DFT results

| compound | space group | case | theory | remark | computed bandgap [eV] | experimental value |
|---|---|---|---|---|---|---|
| anticotunnite lithium oxide | - | - | HSE06 | - | 7.5 | Li2O (Fm-3m): band gap 8.0 eV |
| Ti3 W5 | I-4m2 | - | HSE06 | - | 0.0 | - |
| ScNb3Zr2 | P-62m | - | r2SCAN+SOC | - | 0.0 | - |
| Si4Ge3Sn | Pm | - | HSEsol+SOC | - | 0.3 | - |
| Ga4TeS3H4 | P1 | - | GLLB-SC | - | 2.4 | - |
| alpha-lead(II) oxide | - | - | HSE06 | - | 1.9 | band gap 1.9 eV (litharge (α, tetragonal)) |
| As1 Cu3 Se4 | P-43m | 1.5 GPa | HSE06 | - | 0.0 | As1 Cu3 Se4 (I-42m) at ambient pressure: band gap 0.88 eV (298 K) |
| cubic double perovskite Cs2InBiCl6 | - | - | r2SCAN | - | 1.3 | - |
| GeSi3C3Sn | Cm | +1% biaxial strain in the (010) plane | r2SCAN | - | 0.3 | - |
| Be1 Te2 Zn1 | Pmn21 | +1.2% strain applied along the [001] axis | r2SCAN0 | - | 3.6 | - |
| Cs3 H4 K1 Pt2 | P-4m2 | in the unit cell of KRb3Pt2H4 | HSE06 | - | 2.5 | - |
| Li3PTeSe3 | Cm | +0.75% biaxial strain in the (100) plane | r2SCAN | - | 1.9 | - |
| Br1 Cl2 K1 | R-3m | sheared by +4.5% between the [1-100] and [0001] axes | PBEsol0 | - | 4.6 | - |
| Hg3 Mg1 Te5 Zn1 | R3m | -1.2% strain applied along the [11-20] axis | HSE06 | - | 0.5 | - |
| C2 Ge1 Sn1 V2 | P3m1 | in the unit cell of GeSi2C2Sn | HSE06 | - | 0.0 | - |
| Cu3 Mo1 | P4/mmm | in the unit cell of TaCu3 | N12-SX | - | 0.0 | - |
| B2 LuZn | Pm-3m | - | BLYP | - | 0.0 | - |
| NaCuC2 | P4/mmm | +0.5% uniaxial strain along [100] | r2SCAN | - | 1.1 | - |
| F3 Li3 Mo1 O3 | R3 | (0001) biaxial strain, ε = -2% | LDA | - | 4.0 | - |
| Mg2 N4 Si1 Sn1 | I-42m | - | DD-RSH-CAM | - | 3.3 | - |
| copper germanium sulfide | Imm2 | - | HSEsol | doubtful | 0.8 | Cu2GeS3 (Cc): band gap 1.65 eV (powder, 295 K, quantum-efficiency edge) |
| Ag1 Al4 La1 Mg1 | P4/mmm | in the unit cell of LaAgMgIn4 | HSE12s | - | 0.0 | - |
| zincblende cadmium telluride | - | 4 GPa | HSE06 | - | 1.8 | CdTe (F-43m) at ambient pressure: band gap 1.44 eV (298 K) |
| CdSiN2 | I-42d | - | HISS | - | 3.8 | - |